DFT results

| Crystal | Symmetry | Case | experiment | Method | Remark | E_vac − EF [eV] |
|---|---|---|---|---|---|---|
| AlRh₂Ti(100) | #139 | 8.2-Å-thick slab | - | LDA | - | 4.67 |
| bct Sn | I4/mmm | (001) surface, 6.7 Å film | Sn (β (white tin), I41/amd): work function 4.3 eV (photoelectric) | PBEsol | doubtful | 4.01 |
| PdCo(112̄0) | #187 | 4.0-Å-thick slab | - | HSE06 | doubtful | 4.34 |
| Sn₂Pd₄ScY(112̄0) | #166 | 9.3-Å-thick slab | - | r²SCAN | - | 3.72 |
| Sr3In2Sn2 | Immm | (010) surface, 9.8 Å film | - | HSE06 | - | 3.24 |
| AgCo₂Ir(112̄0) | #166 | 4.0-Å-thick slab | - | r²SCAN | - | 4.44 |
| TaTi₂Ge(110) | #123 | 4.7-Å-thick slab | - | MGGAC | - | 4.67 |
| CuNi₅(110) | #123 | 3.5-Å-thick slab | - | HSE12s | doubtful | 4.33 |
| BiPdSe(001) | #198 | 9.6-Å-thick slab | - | r2SCAN+SOC | - | 4.54 |
| Ag₃Mg₄(100) | #139 | 8.3-Å-thick slab | - | PBEsol | - | 3.77 |
| Pd₂Nb₃(101) | #139 | 8.3-Å-thick slab | - | optB88-vdW | - | 4.44 |
| VTa₃(110) | #225 | 4.5-Å-thick slab | - | LDA | - | 4.34 |
| In3Ga2Te3Se2 | I4/mmm | (100) surface, 6.2 Å film | - | PBEsol | - | 4.55 |
| Al₂Zn₂Ca(110) | #129 | 4.1-Å-thick slab | - | r2SCAN+D3(BJ) | - | 3.63 |
| ZnCuHf(101̄0) | #189 | 5.8-Å-thick slab | - | PBEsol | - | 3.90 |
| GdSi | - | (010)-oriented slab, ≈8 Å thick, Gd → Ti substitution at the outermost Gd sites | - | r²SCAN | doubtful | 4.44 |
| L12 InPt₃(111) | #221 | 6.9-Å-thick slab | - | PBEsol+SOC | - | 5.06 |
| Sn₂Pd₃Au₂(001) | #12 | 13.1-Å-thick slab | - | r²SCAN | - | 4.60 |
| PdSrSb(112̄0) | #194 | 11.2-Å-thick slab | - | HSE06 | - | 4.07 |
| LaMg₃ | - | (0001)-oriented slab, ≈8 Å thick, La → Sc substitution at the outermost La sites | - | vdW-DF-cx | - | 2.89 |
| Rh₈Ti | - | (110)-oriented slab, film thickness ~11 Å, {100}-oriented with respect to the parent cubic axes, Ru in place of the outermost Rh | - | HSE06 | - | 4.70 |
| Pd₃NbMg₂(110) | #123 | 4.1-Å-thick slab | - | r²SCAN | - | 4.09 |
| fcc Pt(311) | - | 9.5-Å-thick slab | Pt (Fm-3m): work function 5.65 eV (photoelectric effect and contact potential difference) | PBEsol | - | 5.65 |
| Hf₄ScN₄(001) | #87 | 9.0-Å-thick slab | - | HSE06 | - | 2.40 |
| Ni₅Co(112̄0) | #187 | 3.7-Å-thick slab | - | r²SCAN | - | 4.27 |
| MgSrGe₃(001) | #63 | 8.1-Å-thick slab | - | MGGAC | - | 4.17 |
| Sn₆Fe₄Y(001) | #121 | 14.1-Å-thick slab | - | PBEsol | doubtful | 4.57 |
| W₂Ta₂C₃Si(010) | #12 | 6.1-Å-thick slab | - | HSE12s | - | 4.65 |
| AlCuCr(101) | #129 | 8.3-Å-thick slab | - | MS-PBEl | - | 3.90 |
| Cu₂LaP₂ | - | (101̄1)-oriented slab, approximately 12 Å thick, indexed in the ordered unit cell, with Hf on the outermost La sites | - | r²SCAN | - | 5.01 |
| Ni3Sb2As2 | P21/c | (010) surface, 6.4 Å film | - | r2SCAN+rVV10 | - | 4.88 |
| Bi₂S₂Se | - | I_Se in a sheet, 1 in every 7 substituted | - | PBEsol+D3(BJ) | - | 4.85 |